Calculated properties

Na₂MnGeO₄ (Pc), point defect Va_Ge×, 32-atom simulation cell by r²SCAN → total spin magnetic moment of the cell 16 μB, largest on-site spin moment 3.172 μB
FeRhCu2 (I-4m2), (100) surface, 7.3 Å film by HSE06 → theoretical energy gap 0.0 eV
AgCu₅Zn₄(101) (P4/mmm), d_slab = 11.4 Å by r²SCAN → mean nearest-neighbour distance 2.500 angstrom, slab thickness between the outermost nuclei 10.79 angstrom, shortest interatomic distance 2.403 angstrom
In₂Al₅P₂As₅ (Cm), point defect Hg_In (next to 4 As), sublattice concentration 1/6 by r²SCAN (remark: doubtful) → substitution energy E_sub 1.5 eV
3R-ScCuO₂ by PBEsol0 → theoretical maximum gap around the Fermi energy 4.324 eV, theoretical energy gap between occupied and unoccupied states 4.324 eV [expt.: optical gap = 3.88 eV (3-layer polytype, powder, UV-vis absorption spectra)]
ZrICl (Cm) by rVV10 → shear modulus (VRH average) 14.03 GPa, Young's modulus (Voigt–Reuss–Hill average) 35.71 GPa, Poisson's ratio (Voigt–Reuss–Hill average) 0.273
MgY₂Te₄ (I4₁/amd), point defect Ag_Mg, sublattice concentration 1/4 by r²SCAN → substitution energy E_sub 2.4 eV
V₂Pd₅ (C2/c) by PBEsol → unit cell dimension a 12.12 angstrom, unit-cell parameter b 4.666 angstrom, c lattice constant 6.987 angstrom, mass density 10.68 g cm⁻³, mean nearest-neighbour distance 2.615 angstrom, conventional unit cell angle β 94.36 degrees
Hf2IrPd (C2/m), (001) surface, 19.9 Å film by BEEF-vdW (remark: doubtful: it includes the strain energy of another functional's geometry) → E_surf 1.9 J/m²
MgRh2Zn2, (100) film, about 14 Å thick (on the ordered crystal's own axes), with In for the outermost Zn by r²SCAN → N(E) within ~0.2 eV of E_F 0.369 states/eV per atom
TiP₂O₆F₂ (P3̄m1) by rVV10 (remark: doubtful) → electron band mass 1.41 m0
Tl₂CuAsO₄ (P2₁), point defect Va_Tl× (4-fold site), pure-element reservoirs, 32-atom supercell by PET-OMat-S (machine-learned potential) (remark: doubtful: it relaxed to a cell whose proportions differ from the given one's by over 8%) → formation enthalpy 1.5 eV
V₃Cr₂ (I4/mmm), point defect Fe_Cr, sublattice concentration 1/10 by MACE-MPA-0 (machine-learned potential) → substitution energy E_sub -0.2 eV
Cs₂TeI₄(101) (I4/mmm), d_slab = 6.4 Å by TASK → E_vac − E_CBM 2.7 eV
Ti2W2C3 (C2/m), (001) surface, 10.3 Å film by HISS → theoretical energy gap 0.0 eV
YInGaN₃, thin (100)-oriented layer, slab thickness of about 11 Å, surface indexed in the ordered cell by PBEsol → unit cell dimension a 5.389 angstrom, unit-cell parameter b 6.118 angstrom, mean nearest-neighbour distance 1.987 angstrom, out-of-plane distance between the outermost atoms 9.094 angstrom